Calculated properties

Formula, Space group, Method, Result, measured
D023 zirconium trialuminide, No. 139, r2SCAN, cell length a 3.999 Å; lattice constant c 17.212 Å, "a = 4.01, c = 17.29 Å (ZrAl3 type (D0_23))"
KV2O13I3, No. 46, r2SCANh, cell length a 13.752 Å; lattice constant b 10.250 Å; lattice constant c 8.116 Å, "a = 14.136, b = 10.201, c = 8.064 Å (293 K, diffraction, on the paper's own axes)"
rock-salt PbTe, Fm-3m, BLYP, cell length a 6.736 Å, "a = 6.46 Å (single crystal, 300 K)"
cyanospinel potassium tetracyanomercurate, -, r2SCAN+rVV10, cell length a 12.714 Å, a = 12.76 Å (spinel)
iron oxychloride, No. 59, HSEsol, cell length a 3.281 Å; lattice constant b 3.742 Å; lattice constant c 8.329 Å, "a = 3.302, b = 3.78, c = 7.917 Å (diffraction, on the paper's own axes)"
TlAsSe2, No. 14, MS2, cell length a 6.298 Å; lattice constant b 23.835 Å; lattice constant c 12.503 Å; lattice angle β 108.50 °, -
antifluorite Li2S, Fm-3m, revPBE, cell length a 5.776 Å, "a = 5.71 Å (fluorite, X-ray diffraction)"
B2 CoTi, -, vdW-DF2, cell length a 3.038 Å, "a = 2.991 Å (bcc, X-ray diffraction)"
NaI, Fm-3m, rVV10, cell length a 6.447 Å, "a = 6.46 Å (rock-salt (B1), 298 K)"
Rh2S3, Pbcn, r2SCANh, cell length a 8.483 Å; lattice constant b 5.984 Å; lattice constant c 6.149 Å, "a = 8.462, b = 5.985, c = 6.138 Å (diffraction, on the paper's own axes)"
CsCl-type PdLu, No. 221, PBE, cell length a 3.446 Å, a = 3.415 Å (CsCl type)
Mg2Cu, Fddd, MS2, cell length a 5.229 Å; lattice constant b 8.926 Å; lattice constant c 18.175 Å, "a = 5.284, b = 9.07, c = 18.25 Å (diffraction, on the paper's own axes)"
scheelite SrWO4, I41/a, PBEsol, cell length a 5.409 Å; lattice constant c 11.844 Å, a = 5.4 Å (tetragonal)
chromium germanium carbide MAX phase, -, r2SCAN, cell length a 3.024 Å; lattice constant c 12.039 Å, "a = 2.95, c = 12.08 Å (MAX phase)"
A15 GaCr3, No. 223, rev-vdW-DF2, cell length a 4.564 Å, a = 4.645 Å (Cr3Si type)
tetragonal PbTiO3, P4mm, LDA, cell length a 3.855 Å; lattice constant c 4.054 Å, "a = 3.902, c = 4.156 Å (tetragonal perovskite, single crystal, 298 K, neutron diffraction)"
manganese(III) oxide, No. 61, r2SCANh, cell length a 9.387 Å; lattice constant b 9.444 Å; lattice constant c 9.358 Å, "a = 9.412, b = 9.418, c = 9.423 Å (diffraction, on the paper's own axes)"
Er2Ba3P4S16, No. 60, revPBE+D3, cell length a 18.818 Å; lattice constant b 10.115 Å; lattice constant c 12.431 Å, "a = 19.078, b = 10.241, c = 12.568 Å (293 K, diffraction, on the paper's own axes)"
enargite-type copper thiophosphate, -, BLYP, cell length a 7.477 Å; lattice constant b 6.499 Å; lattice constant c 6.213 Å, "a = 7.289, b = 6.334, c = 6.083 Å (single crystal, 296 K, single-crystal XRD, on the paper's own axes)"
thallium lead telluride Tl4PbTe3, No. 140, PBE0, cell length a 8.940 Å; lattice constant c 13.377 Å, a = 8.856 Å (tetragonal)
ruthenium dioxide, No. 205, MS2, cell length a 4.836 Å, a = 4.859 Å (time-of-flight neutron powder diffraction)
Ti2Ga intermetallic, No. 194, r2SCAN, cell length a 4.526 Å; lattice constant c 5.481 Å, "a = 4.51, c = 5.5 Å (B8_2)"
YCu2 intermetallic, No. 74, r2SCAN+D3, cell length a 4.242 Å; lattice constant b 6.776 Å; lattice constant c 7.198 Å, "a = 4.308, b = 6.891, c = 7.303 Å (diffraction, on the paper's own axes)"
silver orthovanadate, No. 15, r2SCAN+D4, cell length a 9.915 Å; lattice constant b 4.972 Å; lattice constant c 10.193 Å; lattice angle β 115.33 °, "a = 10.176, b = 4.978, c = 10.214 Å (single crystal, 100 K, single-crystal X-ray diffraction, on the paper's own axes)"